DFT results

## cubic NiCoFe2 [Fm-3m]
vdW-DF-cx results
computed band gap: 0.00 eV

## Mg3CdZn4O8 [Pm]
r²SCAN results
computed minimum direct energy gap: 1.677 eV

## monoclinic ReSnSe2Te2 [Pm], at 3 GPa
r²SCAN+rVV10 results
average volume per atom: 24.1 Å³/atom

## cubic IrLiCs2C6N6 [Fm-3m], +3.6% (001) biaxial strain, out-of-plane dimension fixed
PBEsol results
computed band gap: 5.24 eV

## orthorhombic MnY3O6 [Cmc2_1]
PBE+U results
E_f: -3.46 eV per atom

## trigonal Al2ScLaO6 [P-3m1]
r²SCAN results
reciprocal of the direction-averaged inverse hole effective mass: 1.739 m0

## Nb6InSn [Pm-3]
PBE results
average volume per atom: 18.9 Å³/atom

## monoclinic ordered NbMoSe3.5Te0.5 [Pm]
LDA results
density of states within about 0.4 eV of the Fermi energy: 0.402 states/eV per atom

## trigonal ordered Mg0.25Cd0.25Zn0.5S [P3m1], ε_[11-20] = +1.5%, uniaxial
PBE0@PBE results
computed band gap: 3.28 eV

## trigonal Cd3Mg3SeTe5 [P3m1], under +3% shear between [11-20] and [1-100]
HSE06@PBE results
computed band gap: 1.77 eV

## orthorhombic Ti2NbHfO8 [Pmmm], at 8 GPa
r²SCAN results
computed band gap: 0.00 eV

## cubic PbTiO3 [Pm-3m], started as Pm-3m
vdW-DF-C09 results
Debye temperature (elastic): 512.6 K
expt.: PbTiO3 (P4mm): Debye temperature = 337 K (polycrystal, calorimetric, specific heat)